Q: What does MACE-MPA-0 (machine-learned potential) give for hexagonal WN [P6<sub>3</sub>mc] (ε<sub>biax</sub> = +1% in the (0001) plane)?
A: The elastic strain energy is 3.270 meV atom⁻¹ and the half-trace of the in-plane stress tensor (compression negative) is 3.758 GPa.

Q: What does GFN1-xTB (tight binding) give for Ga4SbAs3 [P-43m]?
A: The Voigt–Reuss–Hill shear modulus is 21.73 GPa, the Young's modulus E in the Hill approximation is 57.83 GPa, the C<sub>11</sub> is 79.48 GPa, the C<sub>12</sub> is 45.67 GPa, the C<sub>44</sub> is 25.70 GPa and the polycrystalline Poisson's ratio ν (Hill average) is 0.331.

Task: estimate the bond-order (force field) result for Cd2SeTe [R3m] (+1% biaxial strain in the (0001) plane).
Answer: minimum optical phonon frequency ω<sub>min</sub> at the Γ point (imaginary modes negative) 56.43 1/cm

Measurements on Fe3Si (Fm-3m) find an ordered moment of 2.2 μB (for Fe).
Q: What does DFT-PBEsol give for cubic Fe<sub>3</sub>Si [Pm-3m]?
A: The C<sub>12</sub> is 192.2 GPa, the C<sub>44</sub> is 124.9 GPa, the maximum local spin moment is 2.034 μ_B and the polycrystalline Poisson's ratio ν (Hill average) is 0.359.

Task: estimate the DFT-PBE result for SnSi3O8 [P2/m].
Answer: calculated band-gap energy 2.85 eV

When MnNi2Sb (Fm-3m) is measured, the saturation moment per atom is 0.825 μB.
Task: estimate the DFT (r2SCAN) result for hexagonal MnNi<sub>2</sub>Sb [P6<sub>3</sub>/mmc].
Answer: net spin moment 1.09 μB/atom

Measurements on Ni (Fm-3m) find a bulk modulus of 176 GPa (polycrystal, annealed, commercial purity).
Q: What does DFT-PBE give for Ni?
A: The B<sub>0</sub> is 197 GPa.

Task: estimate the DFT-PBEsol result for monoclinic Ni<sub>4</sub>Si<sub>3</sub>Ge [Pm].
Answer: shortest Ge nearest-neighbour distance 2.324 Å and longest Ge bond length in the first coordination shell 2.720 Å

Task: estimate the DFT-PBE result for trigonal FePt<sub>5</sub> [P-3m1].
Answer: atomic volume 15.1 Å³/atom

Task: estimate the optB88-vdW result for 2H-MoTe2 [P63/mmc] (+1.5% biaxial strain in the (0001) plane).
Answer: harmonic mean of the directional hole effective masses 1.190 m0, elastic strain energy 5.809 meV atom⁻¹ and half-trace of the in-plane stress tensor (compression negative) 2.085 GPa

Task: estimate the DFT-PBEsol result for tetragonal ZrO<sub>2</sub> (+1% [110] uniaxial strain).
Answer: average Poisson strain -0.195 %

In the lab, ZnO (P63mc) shows a volume of 11.90 Å³/atom (293 K, diffraction).
Task: estimate the DFT (LDA) result for cubic ZnO [F-43m].
Answer: atomic volume 11.5 Å³/atom

Task: estimate the DFT-PBEsol result for trigonal InAl<sub>2</sub>As<sub>2</sub>Sb [P3m1].
Answer: B<sub>0</sub> 57 GPa

Task: estimate the PET-MAD-S 1.6 (machine-learned potential) result for YSc2InN4 [P2/m] (-0.5% uniaxial strain along [001]).
Answer: atomic volume 12.5 Å³/atom

Task: estimate the DFT-PBEsol result for a nanosheet of GeBiInS<sub>4</sub> (remark: doubtful).
Answer: EA 6.01 eV

Q: What does PET-OMat-S (machine-learned potential) give for PdNiGeSi [Pmm2]?
A: The atomic volume is 13.9 Å³/atom.

Task: estimate the r²SCAN+rVV10 result for a nanosheet of GeSb<sub>2</sub>SeTe<sub>3</sub>.
Answer: calculated minimum direct band gap 0.856 eV

Q: What does DFT (LDA) give for rhombohedral GaAs [R-3m]?
A: The minimum optical phonon frequency ω<sub>min</sub> at the Γ point (imaginary modes negative) is 51.04 1/cm.

Q: What does rVV10 give for IrCo3Si4 [R3] (+1% uniaxial strain along [0001])?
A: The elastic strain energy is 1.035 meV atom⁻¹ and the σ (uniaxial, tension positive) is 2.775 GPa.

Task: estimate the PBE+D3 result for cubic NaBiSe<sub>2</sub> [Fd-3m].
Answer: energy relative to the ordered R-3m structure 0.540 meV atom⁻¹

Q: What does SevenNet-0 (machine-learned potential) give for LiInSn2O6 [R3]?
A: The B<sub>0</sub> is 113 GPa.

Q: What does PET-OMAD-S (machine-learned potential) give for HfMoCAs [P3m1]?
A: The minimum optical phonon frequency ω<sub>min</sub> at the Γ point (imaginary modes negative) is 115.5 1/cm.

Q: What does DFT (r2SCAN) give for trigonal SrAl<sub>2</sub>Si<sub>2</sub> [P-3m1]?
A: The N(E) within ~0.2 eV of E<sub>F</sub> is 0.088 states/eV per atom.

Q: What does PBE0 give for hexagonal GeC [P6<sub>3</sub>/mmc] (under 1.5 GPa pressure)?
A: The calculated minimum direct band gap is 1.603 eV.

Q: What does DFT-PBEsol give for CoNi3Ge2Si2 [Pm] (+1.5% uniaxial strain along [001])?
A: The N(E) within ~0.2 eV of E<sub>F</sub> is 0.303 states/eV per atom, the elastic strain energy is 1.186 meV atom⁻¹ and the σ (uniaxial, tension positive) is 1.924 GPa.

Q: What does DFT (r2SCAN) give for Au5CuSn6 [P-3m1] (-0.8% biaxial strain in the (0001) plane)?
A: The lattice constant a is 4.291 Å, the c is 16.53 Å, the volumetric mass density is 11.09 g/cm3, the average nearest-neighbor distance ⟨d<sub>NN</sub>⟩ is 2.765 Å, the shortest Au nearest-neighbour distance is 2.595 Å and the longest Au bond length in the first coordination shell is 2.863 Å.

Task: estimate the DFT-PBEsol result for hexagonal VAl [P-6m2] (ε<sub>biax</sub> = +4.5% in the (0001) plane).
Answer: minimum optical phonon frequency ω<sub>min</sub> at the Γ point (imaginary modes negative) 202.6 1/cm

Task: estimate the DFT-PBE result for cubic HfS<sub>2</sub> [Fm-3m].
Answer: atomic volume 20.2 Å³/atom

Q: What does DFT (LDA) give for ordered MgS₀.₂₅Se₀.₂₅Te₀.₅ [P-42m, #111] ((001)-plane biaxial strain: +0.5%)?
A: The elastic strain energy is 0.155 meV atom⁻¹ and the half-trace of the in-plane stress tensor (compression negative) is 0.192 GPa.

Q: What does DFT-PBE give for tetragonal Ni<sub>8</sub>PI [P-4]?
A: The atomic volume is 12.6 Å³/atom.

Task: estimate the SevenNet-l3i5 (machine-learned potential) result for cubic VFeCoGe [F-43m].
Answer: atomic volume 11.9 Å³/atom

Q: What does vdW-DF-cx give for monoclinic PbZnS<sub>2</sub> [Cm]?
A: The calculated band-gap energy is 0.92 eV.